r²SCAN+D3(BJ) predicts that laitakarite (Bi<sub>4</sub>Se<sub>3</sub>) (ε = -4.5% along [1-100], all other strain components zero) (remark: without LO-TO splitting) has a highest phonon wavenumber at q = 0 (without LO–TO splitting) of 176 cm⁻¹.
rev-vdW-DF2 predicts that Rb<sub>2</sub>TlKH<sub>4</sub> (rubidium thallium potassium hydride) (Cmmm) has a V/N of 23 Å3/atom.
PET-OMAD-S (machine-learned potential) predicts that In<sub>2</sub>SbSe (P4/mmm) has a ΔE<sub>f</sub> of -0.2 eV per atom.
r²SCAN+rVV10 predicts that intermetallic MoZnAl<sub>2</sub> (I-4m2) has a V/N of 14 Å3/atom.
HLE16 gives RbAsF<sub>4</sub> (C2) a mean clamped-ion dielectric constant of 1.891 and a static refractive index n(0) averaged over directions of 1.375.
SevenNet-l3i5 (machine-learned potential) gives intermetallic Sc<sub>2</sub>PdCu<sub>2</sub> (I4/mmm) an elastic stiffness coefficient c<sub>44</sub> of 28.68 GPa, a Hill-averaged Poisson ratio of 0.395, a polycrystalline P-wave velocity of 4.772 km/s, a transverse wave speed c<sub>T</sub> in a polycrystalline solid of 1.989 km/s and an elastic Debye temperature θ<sub>D</sub> of 263.5 K.
DFT-r2SCAN gives BaSrMgMoO<sub>6</sub> (F-43m) (at a pressure of 10 GPa) an ε(0) of 21.
PBEsol+DMFT gives WC-type niobium nitride a largest screened d-shell local moment in the paramagnetic phase of 0.033 μB, a largest instantaneous d-shell magnetic moment of 1.566 μB and an effective mass enhancement of 1.071.
DFT-r2SCAN gives Y<sub>6</sub>Ge<sub>3</sub>Se<sub>2</sub>S (C2/m) ((001) biaxial strain, ε<sub>∥</sub> = +1.5%, ε<sub>⊥</sub> = 0) a lowest Γ-point phonon frequency excluding acoustic modes (imaginary reported as negative) of 103.4 cm⁻¹.
r²SCANh gives Fr<sub>2</sub>NaGaCl<sub>5</sub>F (I4mm) a calculated energy gap of 4.4 eV.
DFT-HSE06 predicts that MgLiVO<sub>4</sub> (magnesium lithium vanadium oxide) (Cmcm) has a calculated energy gap of 5.1 eV. In the lab, it shows a band gap of 3.43 eV (powder, UV-Vis diffuse reflectance).
HSE12s predicts that GaAl<sub>3</sub>N<sub>2</sub>P<sub>2</sub> (P3m1) ((0001) biaxial strain, ε = +3%) has a calculated energy gap of 0.3 eV.
DFT-HSE06 gives intermetallic Zr<sub>2</sub>AuCu (P4/mmm) a lowest Γ-point phonon frequency excluding acoustic modes (imaginary reported as negative) of 49.20 cm⁻¹.
CAM-B3LYP gives MnBeZn<sub>2</sub>O<sub>4</sub> (manganese beryllium zinc oxide) (I-42m) (uniaxially strained by -1.6% along [110]) a largest local spin magnetic moment μ<sub>spin</sub> of 4.245 μB, a strain energy per atom of 1.450 meV atom⁻¹ and a uniaxial stress (+ tensile, − compressive) of -2.722 GPa.
DFT (LDA) predicts that KInO<sub>2</sub> (potassium indium oxide) (P6<sub>3</sub>/mmc) ((11-20) biaxial strain, ε = -1%) has a V/N of 14 Å3/atom.
PET-MAD-S 1.6 (machine-learned potential) predicts that LiBaZnF<sub>6</sub> (lithium barium zinc fluoride) (P312) has a V/N of 15 Å3/atom.
rVV10 gives Cr<sub>2</sub>S<sub>3</sub>Se (P3m1) (at a pressure of 8 GPa) a V/N of 16 Å3/atom.
HSE06+D3 gives rhombohedral tungsten disulfide (uniaxially strained by -2.4% along [1-100]) an a-axis length of 3.093 Å, a unit cell dimension c of 19.01 Å, a volumetric mass density of 7.732 g/cm³, an average distance from each atom to its closest neighbor of 2.372 Å, a shortest bond length from S to its first coordination sphere of 2.372 Å and a first-shell S bond distance (max.) of 2.392 Å. In experiments on unstrained WS2 (3R, R3m), a = 3.16, c = 18.45 Å and the density is 7.73 g/cm³.
DFT (LDA) gives Ga2GeS (R-3m) (on the lattice of Sc2GeS) (remark: without LO-TO splitting) a highest phonon wavenumber at q = 0 (without LO–TO splitting) of 185 cm⁻¹.
DFT-r2SCAN gives CuAl<sub>2</sub>Se<sub>3</sub>I (Cm) (at a pressure of 8 GPa) an a-axis length of 12.55 Å, a lattice constant b of 3.757 Å, a unit cell dimension c of 6.677 Å, a volumetric mass density of 5.149 g/cm³, an average distance from each atom to its closest neighbor of 2.357 Å and a shortest bond length from Al to its first coordination sphere of 2.330 Å.
PBEsol+DMFT gives intermetallic MoCo (P4/mmm) ((001) biaxial strain, ε = -2%) a largest screened d-shell local moment in the paramagnetic phase of 0.147 μB, a largest instantaneous d-shell magnetic moment of 1.742 μB and an effective mass enhancement of 1.334.
revTPSS predicts that InAlSb<sub>2</sub> (indium aluminum antimonide) (P-4m2) has a calculated lowest direct bandgap of 0.657 eV.
PET-OMat-S (machine-learned potential) predicts that TiPt<sub>5</sub>P (titanium platinum phosphide) (P4/mmm) has a lowest Γ-point phonon frequency excluding acoustic modes (imaginary reported as negative) of 72.83 cm⁻¹.
DFT-PBEsol predicts that intermetallic NbVW (P4/nmm) has a volumetric mass density of 11.83 g/cm³, an average distance from each atom to its closest neighbor of 2.682 Å, an a-axis length of 3.132 Å, a unit cell dimension c of 9.379 Å and a mean bond length between the Nb site and its 14 nearest neighbours of 2.942 Å.
MACE-MPA-0 (machine-learned potential) gives Ga4In2PSb5 (P3m1) (-2.4% biaxial strain in the (11-20) plane) a strain energy per atom of 10.38 meV atom⁻¹ and a mean in-plane stress σ<sub>∥</sub> (positive = tensile) of -2.328 GPa.
DFT-PBEsol gives CaRu<sub>2</sub>SiP (I4mm) a product of resistivity and electron mean free path in the ab plane of 15.69 10⁻¹⁶ Ω m², a c-axis resistivity–mean free path product of 11.16 10⁻¹⁶ Ω m², a Hill-averaged Poisson ratio of 0.244, a polycrystalline P-wave velocity of 6.310 km/s, a transverse wave speed c<sub>T</sub> in a polycrystalline solid of 3.672 km/s and an elastic Debye temperature θ<sub>D</sub> of 481.1 K.
DFT-PBEsol predicts that CaCuNiP<sub>2</sub> (calcium copper nickel phosphide) (I-4m2) has a lowest Γ-point phonon frequency excluding acoustic modes (imaginary reported as negative) of 115.8 cm⁻¹, a ρ<sub>ab</sub> (phonon-limited, 300 K) of 13.24 μΩ·cm, a phonon-limited electrical resistivity ρ<sub>c</sub> at 300 K of 10.51 μΩ·cm, an electron-phonon coupling strength λ of 0.193 and an electron MFP at 300 K of 14.94 nm.
DFT-PBEsol gives Ba<sub>3</sub>SrPb<sub>2</sub>S<sub>8</sub> (barium strontium lead sulfide) (C2) a transverse wave speed c<sub>T</sub> in a polycrystalline solid of 1.783 km/s and an elastic Debye temperature θ<sub>D</sub> of 193.1 K.
DFT-r2SCAN predicts that Cs<sub>2</sub>KRbCa<sub>4</sub>Sb<sub>4</sub> (I4mm) has a V/N of 42 Å3/atom.
WC predicts that intermetallic Lu<sub>2</sub>AuZn (Pm) has a calculated energy gap of 0.0 eV.
DFT-HSE06 gives CaGaAsO (P6<sub>3</sub>mc) (remark: doubtful) an electron effective mass m* of 0.28 m_e.
rMS-RPBEl gives L10 VIr a ΔE<sub>f</sub> of -0.6 eV per atom.